Computed values

At the PBEsol+D3(BJ)-ATM level, tetragonal zinc selenide (#129) (biaxial ε∥ = -3%, (001) plane) (remark: without LO-TO splitting) shows a highest optical phonon frequency at Γ of 261 cm^-1. Experiment gives unstrained ZnSe (zinc blende, F-43m) a highest zone-centre phonon of 205 cm⁻¹ (powder, 300 K, Raman scattering).
At the PET-OMAD-S (machine-learned potential) level, CuPt-type InGaAs2 (biaxially strained by -1.5% in the (0001) plane, cell otherwise fixed) (remark: without LO-TO splitting) shows a highest optical phonon frequency at Γ of 248 cm^-1.
According to PBEsol, MgGaSe2I (P2/m) (remark: without LO-TO splitting) has a highest optical phonon frequency at Γ of 292 cm^-1.
At the SevenNet-l3i5 (machine-learned potential) level, rhombohedral HgZnO2 (#160) (remark: without LO-TO splitting) shows a highest optical phonon frequency at Γ of 520 cm^-1.
According to r²SCAN, In4AlN5 (I4/mmm) (remark: without LO-TO splitting) has a highest optical phonon frequency at Γ of 747 cm^-1.
At the PET-OMat-S (machine-learned potential) level, hexagonal Mo3Ru3Ge2Si (#174) (remark: without LO-TO splitting) shows a highest optical phonon frequency at Γ of 400 cm^-1.
At the MACE-MPA-0 (machine-learned potential) level, Ti3Co2Ni2Si5 (Pmm2) (remark: without LO-TO splitting) shows a highest optical phonon frequency at Γ of 332 cm^-1.
According to r²SCAN, zinc-blende cadmium telluride (ε_[001] = -0.8%, uniaxial) (remark: without LO-TO splitting) has a highest optical phonon frequency at Γ of 137 cm^-1. Experimentally, unstrained CdTe (F-43m) has a highest zone-centre phonon of 141 cm⁻¹ (Raman scattering).
At the PBE+D3(BJ) level, t-selenium (biaxially strained by +2% in the (0001) plane, cell otherwise fixed) (remark: without LO-TO splitting) shows a highest optical phonon frequency at Γ of 204 cm^-1. Experimentally, unstrained Se (trigonal, P3121) has a highest zone-centre phonon of 29.5 meV, or 238 cm⁻¹ (A1 mode, Raman).
At the PBEsol level, trigonal Co2NiSi6 (#164) (biaxially strained by -3.6% in the (0001) plane, cell otherwise fixed) (remark: without LO-TO splitting) shows a highest optical phonon frequency at Γ of 445 cm^-1.
At the PBE level, tetragonal Ga3Al2P5 (#119) (remark: without LO-TO splitting) shows a highest optical phonon frequency at Γ of 448 cm^-1.
According to PBE, rock-salt LaAs (Fm-3m) (-2.4% biaxial strain in the (001) plane) (remark: without LO-TO splitting) has a highest optical phonon frequency at Γ of 147 cm^-1.